rock-salt niobium carbide (Fm-3m, cubic) by optB86b-vdW → formation enthalpy -0.64 eV per atom [lab value: formation enthalpy = -33.2 kcal/mol, or -0.72 eV/atom (298 K)]
BaZnF4 (Cmc21) by PBE0 → C$_{33}$ 83.8 GPa, C$_{44}$ 18.4 GPa, C$_{66}$ 27.8 GPa
Ge3 Na1 P3 (Pmc2$_{1}$, orthorhombic) by SCAN → formation enthalpy -0.21 eV per atom
orthorhombic bismuth tungstate (Pca2$_{1}$, orthorhombic) by r2SCAN+rVV10, corrected for spin-orbit coupling → formation enthalpy -1.79 eV per atom [lab value: formation enthalpy = -1441 kJ/mol (oxide-melt solution calorimetry)]
rock-salt europium telluride by PBEsol → formation enthalpy -1.69 eV per atom [lab value: formation enthalpy = -389.9 kJ/mol, or -2.021 eV/atom (rock-salt, 298 K)]
cadmoindite (cadmium indium sulfide) by revPBE → V/N 24.4 Å³ per atom [lab value: volume = 22.48 Å³/atom (diffraction)]
α-yttrium by revPBE+D3 → magnetization M 0.00 μ_B/atom
TbInO3 (P63cm), on the r2SCAN structure by B3LYP (remark: 4f levels left out) → calculated direct band gap 4.11 eV
pyrophanite (MnTiO3) (R-3) by r2SCAN+U → cell length a 5.143 Å, c-axis lattice parameter 14.290 Å [lab value: a = 5.138 Å (ilmenite, 298 K)]
wolframite InTaO4 (P2/c) by revPBE → C$_{33}$ 272 GPa, C$_{44}$ 70.7 GPa, C$_{66}$ 54.3 GPa
PbCl2-type barium bromide by PBE+D3 → formation enthalpy -2.30 eV per atom [lab value: formation enthalpy = -180.4 kcal/mol (298 K)]
NaCl-type strontium oxide by r2SCAN+D4 → V/N 17.1 Å³ per atom [lab value: volume = 17.18 Å³/atom (diffraction)]
Sn3 Zr5 (P6$_{3}$/mcm, hexagonal) by r2SCAN+rVV10 → formation enthalpy -0.67 eV per atom [lab value: formation enthalpy = -570 kJ/mol]
α-diniobium carbide (Pnma, orthorhombic) by r2SCAN-L → cell length a 10.980 Å, lattice parameter b 3.095 Å, c-axis lattice parameter 4.978 Å
K$_{2}$Si$_{2}$O$_{5}$ (potassium disilicate) (Cc, monoclinic) by MACE-MPA-0 (a learned potential that was trained on PBE), at its own relaxed structure and not DFT's → formation enthalpy -2.47 eV per atom [lab value: formation enthalpy = -2508.7 kJ/mol, or -2.889 eV/atom (monoclinic, 298 K)]
Sc5Pb3 (P63/mcm) by HSEsol → formation enthalpy -0.63 eV per atom [lab value: formation enthalpy = -490.4 kJ/mol (high-temperature direct synthesis calorimetry)]
rock-salt lithium bromide by r2SCAN → formation enthalpy -1.74 eV per atom [lab value: formation enthalpy = -87.1 kcal/mol (298 K, relative to gaseous bromine)]
Na1 S2 Yb1 (R-3m, rhombohedral) by LAK → V/N 22.2 Å³ per atom [lab value: volume = 21.68 Å³/atom (293 K, diffraction)]
NiPS$_{3}$ (nickel phosphorus trisulfide) (C2/m, monoclinic) by r2SCAN+rVV10 → spin moment per Ni atom 1.39 μ_B [lab value: ordered moment = 1.05 μB (monoclinic layered honeycomb, for Ni, quoted from earlier experiment)]
AlB2-type MgB2 (P6/mmm) by revPBE+D3 → cell length a 3.036 Å, c-axis lattice parameter 3.443 Å [lab value: a = 3.09, c = 3.53 Å (AlB2 type)]
Bi1 Gd1 Pd1 (F-43m, cubic) by vdW-DF3-opt2 → spin moment per Gd atom 6.95 μ_B
Heusler Mn$_{2}$VGa (Fm-3m, cubic) by HSEsol → formation enthalpy -0.36 eV per atom
LiLuF$_{4}$ (lithium lutetium fluoride) (I4$_{1}$/a, tetragonal) by LAK → V/N 11.6 Å³ per atom
CaWO$_{4}$ (calcium tungstate) (I4$_{1}$/a, tetragonal) by revPBE+D3 → formation enthalpy -2.60 eV per atom [lab value: formation enthalpy = -387 kcal/mol (298 K)]